Simulation summary

- Ba2Sr2Ni8V7SiO32 (P1): r2SCAN+U B0 102 GPa
- La4O4TeSe (P4/mmm): DFT-r2SCAN B0 73 GPa
- monoclinic niobium triselenide (NbSe₃) (P2₁/m): r2SCAN+rVV10 B0 45 GPa
- orthorhombic vanadium(II) oxide (VO) (Pmmn): DFT-r2SCAN B0 187 GPa
- zinc blende cadmium monoxide: r2SCAN+rVV10 B0 111 GPa [measured: CdO (Fm-3m): bulk modulus = 150 GPa (powder, high-pressure X-ray diffraction)]
- tetragonal Sc₃Hf₄Co₆ (P4/m): DFT-r2SCAN B0 123 GPa
- Be4ThN4 (P4/nbm): DFT-r2SCAN B0 201 GPa
- HAs3O8 (P1): r2SCAN+D4 B0 31 GPa
- orthorhombic Y₁₀Ge₅Sb (Amm2): DFT-r2SCAN B0 74 GPa
- tetragonal Sc₂Ti₃CN₄ (I4/mmm): DFT-r2SCAN B0 249 GPa
- monoclinic Zr(CO₃)(OH)₂ (P2₁): DFT-r2SCAN B0 90 GPa
- rhombohedral tricalcium orthophosphate (Ca₃(PO₄)₂) (R3̄): DFT-r2SCAN B0 112 GPa [measured: Ca3(PO4)2 (R-3m): bulk modulus = 100.2 GPa (powder, 300 K, synchrotron XRD in diamond-anvil cell to 40 GPa)]
- cubic Ca₃MgO₄ (I4̄3m): DFT-r2SCAN B0 125 GPa
- ScHf2N2S2 (R-3m): DFT-r2SCAN B0 135 GPa
- Sr12GdBi11Cu12S36 (Pm): DFT-r2SCAN B0 53 GPa
- monoclinic LaBiMg₆O₉ (P2₁/m): DFT-r2SCAN B0 99 GPa